Simulation summary

When V2CAs MAX phase is calculated with vdW-DF3-opt2, the magnetization M is 0.00 Bohr magnetons per atom.

We ran vdW-DF-cx on high-temperature Ru2Ge3 and found that its theoretical bandgap is 0.35 eV. When it is measured, the band gap is 0.34 eV (high-temperature, thermal gap).

When orthorhombic CsYCdSe3 [Cmcm, no. 63] (at the r2SCAN+rVV10 geometry) is calculated with HLE17, the theoretical bandgap is 2.90 eV. In experiments on it, the optical gap is 2.54 eV (for light along the 11.1 Å axis, at an unstated temperature, by optical absorption, on a single crystal).

When orthorhombic Ba2InSbSe5 [Cmc21, no. 36] (at the r2SCAN+rVV10 geometry) is calculated with CAM-B3LYP, the theoretical bandgap is 3.82 eV. When Ba2InSbSe5 (Cmc21) is measured, the band gap is 1.92 eV (powder).

We ran LAK on orthorhombic BaFe2Se3 [Pnma, no. 62] (remark: in its own antiferromagnetic order) and found that its magnetization M is 0.00 Bohr magnetons per atom.

When 211 MAX phase Nb2AlC is calculated with r2SCAN+D4, the formation energy from the elements is -0.61 eV/atom.

When spinel MnFe2O4 [Fd-3m] is calculated with r2SCAN+rVV10, the bulk modulus B_0 is 175 GPa. Measurements on it find a bulk modulus of 185 GPa (spinel).

When β-pyrochlore CsOs2O6 is calculated with revTPSS, the m_spin(Os) is 0.00 Bohr magnetons.

We ran revTPSS on 3R-CuFeO2 (remark: in its own antiferromagnetic order) and found that its magnetization M is 0.00 Bohr magnetons per atom. When it is measured, the saturation moment per atom is 1.25 μB (delafossite, rhombohedral, powder, in a saturating field, 8 K, pulsed-field magnetization).

We ran BLYP on monoclinic NaSmP2S6 [P21/c, no. 14] and found that its mean atomic volume is 25.0 Å3/atom. In the lab, it shows a volume of 21.80 Å³/atom (diffraction).

We ran hybrid DFT (HSE06) on zvyagintsevite (Pd3Pb) and found that its formation energy from the elements is -0.44 eV/atom. Experimentally, Pd3Pb (Pm-3m) has a formation enthalpy of -118 kJ/mol (give or take 0.032, by direct synthesis calorimetry).

When EuIr2Si2 [I4/mmm] is calculated with BEEF-vdW, the m_spin(Eu) is 6.70 Bohr magnetons.